[DFT-r2SCAN] trigonal yttrium lutetium aluminum oxide (YLuAl₂O₆) [P3̄m1]: electron band mass = 0.40 m_e
[DFT-PBEsol] monoclinic ordered Mg₀.₅Zn₀.₅WO₄ [P2], (001) plane strained biaxially by -1%: electron band mass = 1.78 m_e
[TPSS] cubic perovskite ZrSrO₃, (111) plane strained biaxially by +3%: electron band mass = 0.49 m_e
[r2SCAN+rVV10] orthorhombic ordered PbS₀.₂₅Se₀.₇₅ [Pmm2], initial symmetry Pmm2 (remark: doubtful): electron band mass = 0.16 m_e
[DFT (LDA)] orthorhombic MgSiN₂ [Pna2₁], (010) plane strained biaxially by +3%: electron band mass = 0.36 m_e
[vdW-DF-cx] tetragonal strontium lead hafnium oxide (SrPbHf₂O₆) [P4/mmm] (remark: doubtful): electron band mass = 0.84 m_e
[DFT-PBEsol] tetragonal ordered Ba₀.₅Sr₀.₅TiO₃ [P4/mmm]: electron band mass = 0.56 m_e
[LDA+U] CSi2O6 [C222]: electron band mass = 0.78 m_e
[r2SCAN+rVV10] triclinic PbGe₂Te₂Se [P1]: electron band mass = 0.28 m_e
[DFT (LDA)] orthorhombic ordered AlAs₀.₂₅P₀.₂₅Sb₀.₅ [Fmm2]: electron band mass = 0.20 m_e
[DFT (LDA)] cubic cesium tin sulfide (Cs₄SnS₄) [P4̄3m]: electron band mass = 0.63 m_e
[DFT-r2SCAN] tetragonal ordered W₀.₇₅Mo₀.₂₅O₃ [I4mm], at 12 GPa (remark: doubtful): electron band mass = 0.26 m_e
[GLLB-SC] trigonal ordered Hg₀.₂₅Cd₀.₇₅S [P3m1], with the lattice vectors of HgZn₃S₄: electron band mass = 0.15 m_e
[PBE+D3(BJ)] monoclinic hafnium titanium tin sulfide (Hf₂TiSnS₈) [Cm], (100) plane strained biaxially by +1.5% (remark: doubtful: the gap is so narrow that the bands may be inverted): electron band mass = 0.54 m_e
[MS2] trigonal InBN₂ [P3m1]: electron band mass = 0.17 m_e
[DFT-PBE] monoclinic indium gallium oxide (InGaO₃) [Cm], (100) plane strained biaxially by +1.5%: electron band mass = 0.16 m_e
[DFT-PBE] orthorhombic Ta₃N₅, (001) plane strained biaxially by -1.2%: electron band mass = 0.39 m_e
[optB88-vdW] β-Lu₂Si₂O₇, +3% biaxial strain in (001), no Poisson relaxation: electron band mass = 0.47 m_e
[DFT-PBEsol] AsSbSTe₂, atomically thin sheet, isotropic in-plane strain of -1.5%: electron band mass = 0.09 m_e
[DFT-r2SCAN] rhombohedral HfGeSi₄N₈ [R3m], (101̄0) plane strained biaxially by -3%: electron band mass = 0.39 m_e
[DFT-PBE] orthorhombic ordered Ca₀.₅Sr₀.₅TiO₃ [Pmm2]: electron band mass = 0.67 m_e
[DFT-PBEsol] cubic CaTiO3 [Pm-3m]: electron band mass = 0.53 m_e
[DFT-PBEsol] orthorhombic barium strontium titanium oxide (Ba₂SrTi₃O₉) [Amm2]: electron band mass = 0.63 m_e
[DFT-PBEsol] alpha-Ga₂O₃: electron band mass = 0.23 m_e; vs experiment: Ga2O3 (alpha (corundum, rhombohedral), R-3c): electron mass 0.297 m_e (film, in the basal plane, infrared ellipsometry)
[DFT-PBEsol] trigonal ordered Ga₀.₅Al₀.₅N [P3m1], (0001) plane strained biaxially by +0.8%: electron band mass = 0.25 m_e
[DFT-PBEsol] tetragonal lead zirconium tin oxide (Pb₂ZrSnO₆) [I4mm]: electron band mass = 0.32 m_e
[WC] orthorhombic ordered Mg₀.₅Zn₀.₅Se₀.₅Te₀.₅ [Pmm2], (001) plane strained biaxially by +0.5%: electron band mass = 0.13 m_e
[DFT-PBE] monoclinic Y₂La₂N₃F₃ [Pm], ε_[001] = +1.6%, uniaxial: electron band mass = 0.59 m_e
[DFT-PBEsol] Ge3Si3N8 [R3]: electron band mass = 0.35 m_e
[DFT-PBEsol] rhombohedral cadmium tin oxide (CdSnO₃) [R32], (0001) plane strained biaxially by -3%: electron band mass = 0.17 m_e
[DFT-PBEsol] trigonal ordered Hg₀.₅Zn₀.₅S [P3m1], (112̄0) plane strained biaxially by +1%: electron band mass = 0.06 m_e
[DFT-PBE] ZrSn2GeSi2N8 [Pm], -3% uniaxial strain along [001]: electron band mass = 0.30 m_e